DFT results

compound	space group	system	experiment	theory	atomic volume [Å^3/atom]
CdGeO3	R-3c	at 20 GPa	CdGeO3 (C2/c) at ambient pressure: volume = 13.41 Å³/atom (diffraction)	PET-OMAD-S (machine-learned potential)	9.5
WNi7	P-6m2	uniaxially strained by -3% along [1-100]	-	r2SCAN	10.9